Computed values

Within PBEsol+DMFT, WCo8 [I4/mmm] is found to have a calculated band gap Eg of 0.0 eV. Within TASK, Mn3CrGa2 [Amm2] is found to have a calculated band gap Eg of 0.0 eV. The (11-20) surface of InGa3P3Sb [P3m1] (4.0 Å film) was studied in HISS+SOC, where its calculated band gap Eg equals 2.5 eV. Within r2SCAN+D3(BJ), the (10-10) surface of V2W [P-3m1] (3.7 Å film) is found to have a calculated band gap Eg of 0.0 eV. Zr2CrWTa4C8 [P-1] was studied in HSE, where its calculated band gap Eg equals 0.0 eV. a (100)-oriented CrSnO4 surface [I-4m2] (7.6 Å thick film) was studied in HSE, where its calculated band gap Eg equals 2.2 eV. Within DD-RSH-CAM, Zn12SbAs7O24 [P1] is found to have a calculated band gap Eg of 6.4 eV. a (110)-oriented MnPdGa2 surface [P4/mmm] (3.9 Å thick film) was studied in r²SCAN, where its calculated band gap Eg equals 0.0 eV. ZrCoC [P-62m] was studied in HSE, where its calculated band gap Eg equals 0.0 eV. Within r²SCAN, InSeO3F [P-1] is found to have a calculated band gap Eg of 3.8 eV. V2Mo2Al3 [R-3m] was studied in r²SCAN, where its calculated band gap Eg equals 0.0 eV. Within HISS, YFeF6 [C2/m] is found to have a calculated band gap Eg of 6.3 eV. Within GGA-PBEsol, MgLaZn2In [F222] is found to have a calculated band gap Eg of 0.0 eV. A film with its surfaces parallel to the (001) planes of Ir6NiGa5 (approximately 13 Å thick, {110} in cubic notation, with indium replacing the outermost gallium) was studied in GGA-PBEsol, where its calculated band gap Eg equals 0.0 eV. Within AM05, scheelite-type CaMoO4 [I41/a] is found to have a calculated band gap Eg of 3.5 eV. Measurements on it find a band gap of 4.76 eV (single crystal, optical absorption edge). Within SG4, a two-dimensional crystal of Zr2Pt3Se10 [C2/m] (2 ML) is found to have a calculated band gap Eg of 0.5 eV. Cs4Pb4I3Cl9 [Pm] was studied in r2SCAN0, where its calculated band gap Eg equals 4.4 eV. Within HSE, the (11-20) surface of RbY2TlS4 [P-6m2] (10.0 Å film) is found to have a calculated band gap Eg of 2.9 eV. a (110)-oriented Ag2CuIn4 surface [C2/m] (4.1 Å thick film) was studied in HSE, where its calculated band gap Eg equals 0.0 eV. a (0001)-oriented Au2Sn3 surface [P6_3/mmc] (6.6 Å thick film) was studied in r2SCAN+rVV10, where its calculated band gap Eg equals 0.0 eV. Within HISS, WTa2Ru5 [Fmm2] is found to have a calculated band gap Eg of 0.0 eV. a (11-20)-oriented β-SrCN2 surface (5.9 Å thick film) was studied in r2SCAN+rVV10, where its calculated band gap Eg equals 2.4 eV. A two-dimensional crystal of Sc2S3 [P-3m1] (1-layer slab) was studied in rMS-RPBEl, where its calculated band gap Eg equals 2.4 eV. When bulk Sc2S3 (Fddd) is measured, the band gap is 2.8 eV. a (100)-oriented Ca4BiTe2I surface [I4/mmm] (6.3 Å thick film) was studied in HSE, where its calculated band gap Eg equals 2.2 eV. Li3AgCu2P2S8 [C2] was studied in GGA-PBEsol, where its calculated band gap Eg equals 1.8 eV. a (11-20)-oriented Ba2RhNi2 surface [R-3m] (6.3 Å thick film) was studied in HSE, where its calculated band gap Eg equals 0.0 eV. Within GW (G₀W₀@r2SCAN), a (001)-oriented CsBH4 surface [F-43m] (10.8 Å thick film) (remark: doubtful) is found to have a calculated band gap Eg of 8.9 eV. Within HSE06+D3, a sheet of ReTe2 [P-1] (1 layer) is found to have a calculated band gap Eg of 1.5 eV. Within HSE, a (110)-oriented ScBiSe surface [P4/nmm] (10.8 Å thick film) is found to have a calculated band gap Eg of 0.0 eV. a (100)-oriented Pd2PtGe2 surface [Cmc2_1] (7.6 Å thick film) was studied in HSE, where its calculated band gap Eg equals 0.0 eV. Within HSE, Pt4AlGa [Pmc2_1] is found to have a calculated band gap Eg of 0.0 eV. The (010) surface of Ca2Ni [Pnma] (9.9 Å film) was studied in OFR2, where its calculated band gap Eg equals 0.0 eV.